{"formula": "Cu2SrSb2(110) surface", "sg": "P4/nmm", "case": "film thickness 4.5 Å", "xc": "DFT (PBEsol)", "workfunction [eV]": 3.9}
{"formula": "gahnite (zinc aluminate)", "case": "neutral vacancy on the Zn sublattice, 28 atoms per supercell", "xc": "HSE06 hybrid DFT", "theoretical largest gap near EF [eV]": 4.177, "theoretical HOMO-LUMO energy gap ΔEHL [eV]": 0.918, "total spin moment ms of the cell [μB]": 2, "largest local spin magnetic moment μ_spin [μB]": 0.419}
{"formula": "NaSc3HgSb4", "sg": "P-43m", "xc": "DFT (PBEsol)", "theoretical energy gap [eV]": 0.4}
{"formula": "IrBa2O4(001) surface", "sg": "I4/mmm", "case": "film thickness 13.1 Å", "xc": "r2SCAN meta-GGA", "DOS within ~0.2 eV of EF [states/eV per atom]": 0.499}
{"formula": "ordered Sn0.25Si0.25Ge0.5", "sg": "R3m", "case": "neutral vacancy on the Ge sublattice (next to 1 Si and 3 Sn), 28-atom supercell, referenced to the pure elements", "xc": "DFT-LDA", "remark": "doubtful: it includes the strain energy of another functional's geometry", "formation energy E_f [eV]": 1.8}
{"formula": "PtLi", "sg": "P-6m2", "case": "neutral vacancy on the Li sublattice, supercell size: 36 atoms, chemical potential limit: Pt-rich", "xc": "DFT (PBE)", "formation energy E_f [eV]": -0.2}
{"formula": "ordered GaTe0.5Se0.5", "sg": "P-3m1", "case": "two-dimensional (2D) nanosheet, 1L", "xc": "r²SCAN+D3(BJ)", "cleaving energy [J/m^2]": 0.3}
{"formula": "CoFeSi4(11-20) surface", "sg": "R-3m", "case": "film thickness 7.6 Å", "xc": "DFT-LDA", "remark": "doubtful: it includes the strain energy of another functional's geometry", "γ_surf [J/m^2]": 2.0}
{"formula": "rhombohedral molybdenum disulfide", "case": "two-dimensional (2D) nanosheet, 2-layer-thick film", "xc": "DFT-LDA", "theoretical energy gap [eV]": 1.2}
{"formula": "Fe2CoNi", "sg": "Cm", "case": "(010) surface, 3.8 Å film", "xc": "DFT (PBE)", "avg. NN distance rNN [Å]": 2.353, "vertical distance between the film's topmost and bottommost nuclei [Å]": 2.344, "shortest interatomic distance [Å]": 2.240}
{"formula": "Ni3Cl5Br", "sg": "Cm", "xc": "rev-vdW-DF2", "magnetic moment [μB per atom]": 0.7}
{"formula": "wurtzite indium nitride(10-10) surface", "case": "film thickness 9.2 Å", "xc": "r²SCAN+D3(BJ)-ATM", "electron affinity [eV]": 4.7, "expt.": "InN (P63mc): electron affinity = 5.7 eV"}
{"formula": "CuNi2Ru2", "sg": "C2/m", "xc": "DFT (PBE)", "theoretical energy gap [eV]": 0.0}
{"formula": "titanium monosilicide (TiSi)", "sg": "Cmmm", "case": "neutral vacancy on the Si sublattice, 32 atoms per supercell", "xc": "DFT (PBEsol)", "DOS within ~0.4 eV of EF [states/eV per atom]": 0.672}
{"formula": "SnS", "sg": "Pnma", "case": "(010) surface, 8.0 Å film", "xc": "PET-OMat-S (machine-learned potential)", "γ_surf [J/m^2]": 0.3}
{"formula": "BiSb3Se2Te4", "sg": "Pm", "case": "two-dimensional (2D) nanosheet, 2-layer-thick film", "xc": "PBE+D3(BJ)", "avg. NN distance rNN [Å]": 2.984, "thickness between the outermost atoms [Å]": 17.02, "average interlayer spacing [Å]": 9.888}
{"formula": "Li2TaNbO6", "sg": "R3", "case": "Cd substituting for Li (site 2 of 2), 1 in 8", "xc": "DFT (PBE)", "lattice constant a [Å]": 5.264, "c lattice constant [Å]": 13.95, "⟨dNN⟩ (dopant site, 6-fold coordination) [Å]": 2.362, "ΔV/V (per-atom volumes) [%]": 2.770}
{"formula": "Sn4Ni3(001) surface", "sg": "C2/m", "case": "film thickness 10.2 Å", "xc": "DFT (PBE)", "workfunction [eV]": 4.3}
{"formula": "ScHf3", "sg": "P63/mmc", "case": "Ti substituting for Sc, 1 in 6", "xc": "DFT (PBE)", "substitution energy [eV]": 0.1}
{"formula": "Ca2PdCd", "case": "(010) film, about 8 Å thick (on the ordered crystal's own axes)", "xc": "DFT (PBE)", "workfunction [eV]": 2.8}
{"formula": "ordered AlP0.5As0.5", "sg": "R3m", "case": "neutral vacancy on the P sublattice, 28-atom supercell, referenced to the pure elements", "xc": "r2SCAN meta-GGA", "formation energy E_f [eV]": 4.9}
{"formula": "Cd4RbAs3(11-20) surface", "sg": "R-3m", "case": "film thickness 8.9 Å", "xc": "r2SCAN meta-GGA", "remark": "doubtful: it includes the strain energy of another functional's geometry", "γ_surf [J/m^2]": 0.4}
{"formula": "SiS2-type beryllium bromide", "xc": "r²SCAN+D3(BJ)", "theoretical energy gap [eV]": 5.9}
{"formula": "ordered Ta0.5Nb0.5C", "sg": "P3m1", "case": "substitutional Mo on the Ta site, on 1 of 9 sublattice sites", "xc": "DFT (PBEsol)", "lattice constant a [Å]": 3.018, "c lattice constant [Å]": 5.715, "⟨dNN⟩ (dopant site, 6-fold coordination) [Å]": 2.225, "ΔV/V (per-atom volumes) [%]": -0.593}
{"formula": "ordered Sn0.25Ge0.75", "sg": "R3m", "case": "neutral interstitial H atom, 28 atoms per supercell", "xc": "r2SCAN meta-GGA", "maximum change in position of a host atom [Å]": 0.456}
{"formula": "ordered Mg0.5Zn0.5O", "sg": "Cm", "case": "substitutional Sn on the Zn site (site 2 of 3), on 1 of 6 sublattice sites", "xc": "r2SCAN meta-GGA", "remark": "doubtful: it includes the strain energy of another functional's geometry", "substitution energy [eV]": 2.3}
{"formula": "La2ScAlO6", "sg": "R-3", "case": "neutral O vacancy, 30-atom cell", "xc": "HSE06 hybrid DFT", "theoretical largest gap near EF [eV]": 2.654, "theoretical HOMO-LUMO energy gap ΔEHL [eV]": 1.800}
{"formula": "Al5GaP6", "sg": "P31m", "xc": "DFT (PBE)", "V/N [Å^3/atom]": 21}
{"formula": "Ga6Te3SeS2", "case": "neutral vacancy on the S sublattice in a sheet, 36-atom supercell, referenced to the pure elements", "xc": "MACE-MPA-0 (machine-learned potential)", "formation energy E_f [eV]": 2.6}
{"formula": "beta-indium monoselenide", "case": "two-dimensional (2D) nanosheet, 1L", "xc": "DFT-LDA", "theoretical energy gap [eV]": 1.7, "expt.": "bulk InSe (P63/mmc): band gap = 1.27 eV (300 K, optical absorption)"}
{"formula": "NiPtSi2(100) surface", "sg": "Pmn21", "case": "film thickness 3.5 Å", "xc": "DFT (PBEsol)", "remark": "doubtful", "DOS within ~0.4 eV of EF [states/eV per atom]": 0.620}
{"formula": "Ga4Ru3", "sg": "P-1", "case": "substitutional Hg on the Ga site (6-fold site), 1-in-20 doping, with -0.5% equibiaxial strain parallel to (100)", "xc": "r2SCAN meta-GGA", "DOS within ~0.4 eV of EF [states/eV per atom]": 0.681}